Task: estimate the DFT-r2SCAN result for Zr2NbPt (P4/mmm).
Answer: real part of the dielectric function at 633 nm -11 and ε″(633 nm) 26

Q: What does DFT-r2SCAN give for YbCl2 (Pbca)?
A: The mean atoms-in-molecules (AIM) charge on Yb is 1.62 e and the mean atoms-in-molecules (AIM) charge on Cl is -0.81 e.

Q: What does DFT-r2SCAN give for Ba2Mg12Zn5 (R-3m)?
A: The imaginary part of the dielectric constant due to interband transitions at 0.5 eV is 108, the imaginary part of the dielectric constant due to interband transitions at 0.75 eV is 59, the imaginary part of the dielectric constant due to interband transitions at 1 eV is 52, the imaginary part of the dielectric constant due to interband transitions at 1.25 eV is 44, the imaginary part of the dielectric constant due to interband transitions at 1.5 eV is 33 and the imaginary part of the dielectric constant due to interband transitions at 2 eV is 19.

Task: estimate the r2SCAN+rVV10 result for C12H12Br6N6Re (P-1).
Answer: mean combined spin moment of each Re atom and the polarization it induces 3 μB

Task: estimate the DFT-r2SCAN result for AlCoZr (P-62m).
Answer: plasma frequency 2.46 eV, Fermi velocity vF (rms) 2.49 ×10⁵ m/s, ρ0 × λ 22.1 ×10⁻¹⁶ Ω m², plasma frequency along the direction where it is lowest 2.06 eV, ħω_p (max) 3.10 eV and product of resistivity and electron mean free path along the most favourable axis 15.1 ×10⁻¹⁶ Ω m²

Q: What does DFT-r2SCAN give for In2HfSc (Cmmm)?
A: The first-neighbor distance r(Hf–Hf) is 3.12 Å, the first-neighbor distance r(In–In) is 3.12 Å and the first-neighbor distance r(Sc–Sc) is 3.12 Å.

Q: What does DFT-r2SCAN give for Al3Ga4 (P63/m)?
A: The reflectivity at 450 nm is 86 %, the reflectivity at 550 nm is 84 %, the reflectivity at 633 nm is 86 % and the reflectivity at 650 nm is 87 %.

Task: estimate the r2SCAN+U shifted to the HSE06 gap result for FePrGe2O7 (P21/c) (remark: 4f levels left out).
Answer: direct absorption onset at α = 1 μm⁻¹ 4.05 eV, calculated onset–gap separation (E_onset − E_gap) 0.00 eV, direct absorption onset at α = 10 μm⁻¹ 4.52 eV, α_direct at λ = 589 nm 0.00 per μm and theoretical maximum power conversion efficiency of a 0.5 μm thick solar cell from direct absorption 0.0 %

Task: estimate the r2SCAN+rVV10 shifted to the HSE06 gap result for C16H14ClNO4 (P-1).
Answer: direct absorption onset at α = 1 μm⁻¹ 2.90 eV, calculated onset–gap separation (E_onset − E_gap) 0.03 eV, direct absorption onset at α = 10 μm⁻¹ 3.47 eV, α_direct at λ = 589 nm 0.00 per μm and theoretical maximum power conversion efficiency of a 0.5 μm thick solar cell from direct absorption 5.5 %

Task: estimate the DFT-r2SCAN result for Np3MnNa3S8 (R-3m).
Answer: magnetization 0.49 T and spin polarization at the Fermi level 100 %

Task: estimate the DFT-HSE06 result for TiFeSr3O7 (I4mm).
Answer: max. abs. magnetic moment per Fe atom (within atomic spheres) 3.52 μB

Q: What does r2SCAN+rVV10 give for C10H8MnO6 (C2/c)?
A: The mean combined spin moment of each Mn atom and the polarization it induces is 5 μB.

Task: estimate the r2SCAN+rVV10 result for Ag2KPSe4 (I-42m).
Answer: me* (DOS) 0.19 m_0, CB effective density of states at 300 K 2.1e+18 cm⁻³, energy separation to the next conduction band 2.04 eV, mh 0.45 m_0, hole DOS effective mass 0.45 m_0 and valence-band effective DOS at 300 K 7.5e+18 cm⁻³

Task: estimate the DFT-r2SCAN result for AuCo2FeN (P4/mmm).
Answer: formation enthalpy -0.03 eV per atom

Q: What does r2SCAN shifted to the HSE06 gap give for Tl2CrNpO8 (Cmmm)?
A: The na(589 nm) is 2.68, the RI at 589 nm (along b) is 2.24 and the c-axis refractive index at 589 nm is 2.58.

Q: What does DFT-r2SCAN give for PdPt14Sn (Amm2)?
A: The mean atoms-in-molecules (AIM) charge on Pd is 0.01 e, the mean atoms-in-molecules (AIM) charge on Pt is -0.09 e and the mean atoms-in-molecules (AIM) charge on Sn is 1.23 e.

Task: estimate the DFT-r2SCAN result for CuNi9V2 (P4/mmm).
Answer: plasma frequency 2.37 eV, Fermi velocity vF (rms) 2.11 ×10⁵ m/s, ρ0 × λ 22.4 ×10⁻¹⁶ Ω m², plasma frequency along the direction where it is lowest 1.90 eV, ħω_p (max) 2.58 eV and product of resistivity and electron mean free path along the most favourable axis 19.8 ×10⁻¹⁶ Ω m²

Q: What does DFT-r2SCAN give for Zr4InGe7 (I-4m2)?
A: The mean atoms-in-molecules (AIM) charge on Zr is 1.43 e, the mean atoms-in-molecules (AIM) charge on In is -0.05 e and the mean atoms-in-molecules (AIM) charge on Ge is -0.81 e.

Q: What does r2SCAN+rVV10 give for FeC3O3Se (P-1)?
A: The formation enthalpy is -0.65 eV per atom.

Q: What does DFT-r2SCAN give for SnAlAg4 (P4/mmm)?
A: The plasma frequency is 6.13 eV, the Fermi velocity vF (rms) is 11.2 ×10⁵ m/s, the ρ0 × λ is 15.6 ×10⁻¹⁶ Ω m², the plasma frequency along the direction where it is lowest is 4.92 eV, the ħω_p (max) is 6.65 eV and the product of resistivity and electron mean free path along the most favourable axis is 13.5 ×10⁻¹⁶ Ω m².

Task: estimate the DFT-r2SCAN result for YSi3 (Cmcm).
Answer: imaginary part of the dielectric constant due to interband transitions at 0.5 eV 51, imaginary part of the dielectric constant due to interband transitions at 0.75 eV 40, imaginary part of the dielectric constant due to interband transitions at 1 eV 28, imaginary part of the dielectric constant due to interband transitions at 1.25 eV 26, imaginary part of the dielectric constant due to interband transitions at 1.5 eV 27 and imaginary part of the dielectric constant due to interband transitions at 2 eV 21

Q: What does DFT-r2SCAN give for CaAu6Zn4 (P-6m2)?
A: The volume is 17.9 Å^3/atom.

Task: estimate the DFT-r2SCAN result for Mg3Li12Si4 (I-43d).
Answer: C_abs/V of a small sphere in water (400–700 nm) 13 μm²/μm³ and C_abs/V of a small sphere in water (700–1350 nm) 5.0 μm²/μm³

Q: What does DFT-r2SCAN give for Cu2Sr3Ge3 (Cmcm)?
A: The C_abs/V of a small sphere in water (400–700 nm) is 20 μm²/μm³ and the C_abs/V of a small sphere in water (700–1350 nm) is 7.9 μm²/μm³.

Task: estimate the DFT-HSE06 result for Co2NdBaO5 (P4/mmm) (remark: 4f levels left out).
Answer: calculated energy gap 0.00 eV

Q: What does DFT-r2SCAN give for Ga2SrGe2O8 (P21/c)?
A: The average Bader volume per Sr atom is 18.0 Å^3, the average Bader volume per Ga atom is 8.9 Å^3, the average Bader volume per Ge atom is 8.0 Å^3 and the average Bader volume per O atom is 17.2 Å^3.

Q: What does DFT-r2SCAN give for Al4AuLaSi2 (R-3m)?
A: The La 5d orbital occupancy per atom is 2.1, the band center ε_5d − EF of occupied La states is -2.74 eV, the La 4f orbital occupancy per atom is 0.2, the band center ε_4f − EF of occupied La states is -1.91 eV, the Au 5d orbital occupancy per atom is 9.5 and the band center ε_5d − EF of occupied Au states is -6.71 eV.

Task: estimate the DFT-r2SCAN result for Ru4BiY3O14 (R-3m) (remark: One compound that might be among its lowest competing phases, Bi15Ru16O55 (from the Materials Project, space group Cm, with 172 atoms in its primitive cell), went uncalculated, so the energy above the hull may be too low).
Answer: convex hull distance ΔE_hull 4 meV atom⁻¹

Task: estimate the DFT-r2SCAN result for HfRh3Ge2 (P63/mmc).
Answer: shear elastic modulus 76.4 GPa, Young's modulus E 204 GPa, lateral contraction ratio ν 0.34, density 11.6 g cm⁻³, hydrostatic bulk modulus 206 GPa and universal elastic anisotropy index 0.08

Q: What does r2SCAN shifted to the HSE06 gap give for Sn3Ca2O8 (P63mc)?
A: The refractive index perpendicular to the c axis at 589 nm is 1.88 and the c-axis refractive index at 589 nm is 1.80.

Task: estimate the DFT-r2SCAN result for Mg14CrSn (Amm2).
Answer: orbital-resolved DOS at EF for Cr 3d (eV⁻¹ per Cr atom) 0.40, orbital-resolved DOS at EF for Sn 5s (eV⁻¹ per Sn atom) 0.063 and orbital-resolved DOS at EF for Sn 5p (eV⁻¹ per Sn atom) 0.44

Task: estimate the r2SCAN shifted to the HSE06 gap result for TiUNa2N4 (P2/m).
Answer: refractive index at 589 nm nearly normal to the ab plane 2.49, RI at 589 nm (along b) 3.18 and refractive index at 589 nm in a direction 3° from the a axis 3.51